First-principles data

Cl5 Cs2 F1 K1 Pd1 [Cm, no. 8] by vdW-DF2 => formation energy -1.79 eV per atom
ZrTaC [R3m] by SevenNet-l3i5 (machine-learned potential) => formation energy -0.58 eV per atom
C2 Ta1 Ti3 [R-3m, no. 166] by HSE06 hybrid DFT => formation energy -0.74 eV per atom
Lu1 O6 Sc3 [P3m1, no. 156] by DFT-LDA (remark: doubtful: it includes the strain energy of another functional's geometry) => formation energy -3.82 eV per atom
CsInMo2O8 [P-3m1] by r2SCAN meta-GGA => formation energy -2.15 eV per atom
ordered Mg₀.₂Zn₀.₈S₀.₂Te₀.₈ [I-4, no. 82] by r2SCAN meta-GGA => formation energy -0.71 eV per atom
B4 Ca2 Cu2 Rh3 [Fmmm, no. 69] by r2SCAN+rVV10 => formation energy -0.30 eV per atom
PdSi [P4/nmm] by MS1 => formation energy -0.47 eV per atom; vs experiment: PdSi (Pnma): formation enthalpy = -57.7 kJ/mol, or -0.299 eV/atom (298 K)
Hf6 Mo1 Pd3 W2 [Cmmm, no. 65] by GGA-PBEsol (remark: doubtful: it relaxed to a cell whose proportions differ from the given one's by over 8%) => formation energy -0.39 eV per atom
Pd3 S3 Se2 Te1 [P3m1, no. 156] by r2SCAN+rVV10+SOC => formation energy -0.31 eV per atom
Be1 Mg2 Se1 Te3 Zn1 [Amm2, no. 38] by LAK (remark: doubtful: it includes the strain energy of another functional's geometry) => formation energy -0.78 eV per atom
Ag1 Ca1 Ge1 [P6₃/mmc, no. 194] by GGA-PBEsol => formation energy -0.47 eV per atom
Ag1 Nb1 Se3 [Cmcm, no. 63] by TPSS (remark: doubtful: it includes the strain energy of another functional's geometry) => formation energy -0.56 eV per atom
Bi2 Se1 Te2 [P2₁/m, no. 11] by HSE06 hybrid DFT (remark: doubtful: it includes the strain energy of another functional's geometry) => formation energy -0.23 eV per atom; vs experiment: Bi2 Se1 Te2 (R-3m): formation enthalpy = -102 kJ/mol (at 298 K, by electromotive force measurements)
C2 N2 Ni1 Se2 [C2/m, no. 12] by r2SCAN+rVV10 => formation energy 0.20 eV per atom
KAsTe2 [R3m] by PBEsol+D3(BJ) => formation energy -0.44 eV per atom
C2 Ge1 Mg1 Mo4 [P-6m2, no. 187] by optPBE-vdW => formation energy -0.06 eV per atom
Pd1 Sn3 Sr2 [Cm, no. 8] by MACE-MPA-0 (machine-learned potential) => formation energy -0.65 eV per atom
ordered Al₀.₅Ga₀.₅Sb₀.₇₅As₀.₂₅ [P3m1, no. 156] by DFT-LDA => formation energy -0.18 eV per atom
Hf1 Ni3 Ti1 W1 [R3m, no. 160] by SCAN (remark: doubtful: it includes the strain energy of another functional's geometry) => formation energy -0.24 eV per atom
Ag1 La1 Sc1 Y1 [P4mm, no. 99] by DFT-LDA => formation energy -0.13 eV per atom
Ba1 Na1 Nb2 O6 [P4/mmm, no. 123] by DFT-LDA => formation energy -3.00 eV per atom
H1 K1 Sn1 [P2₁/m, no. 11] by RPA@r2SCAN => formation energy -0.23 eV per atom
Co1 Ge1 Pd5 Si2 [Amm2, no. 38] by GGA-PBEsol => formation energy -0.60 eV per atom
MgCd5S4Se2 [Cm] by r2SCAN meta-GGA => formation energy -0.93 eV per atom
La1 O6 Ru1 Sr2 [P-1, no. 2] by HSE06 hybrid DFT (remark: not the ground state) => formation energy -2.44 eV per atom
Bi2 Hf1 O6 Sr1 [R3, no. 146] by GGA-PBEsol => formation energy -2.26 eV per atom
Ag2 Hg1 S3 Se1 Si1 [Cm, no. 8] by SOGGA => formation energy -0.30 eV per atom
Ba3 N2 O1 Zn1 [P4/mmm, no. 123] by HSE06 hybrid DFT => formation energy -1.02 eV per atom
Mo2 S3 Se3 Ti1 [R3, no. 146] by r2SCAN+rVV10 => formation energy -0.89 eV per atom
Rb4SnPbAs4 [I222] by HSE06 hybrid DFT => formation energy -0.41 eV per atom
Co2 Ni4 Pt3 [C2/m, no. 12] by PET-OMat-S (machine-learned potential) => formation energy -0.01 eV per atom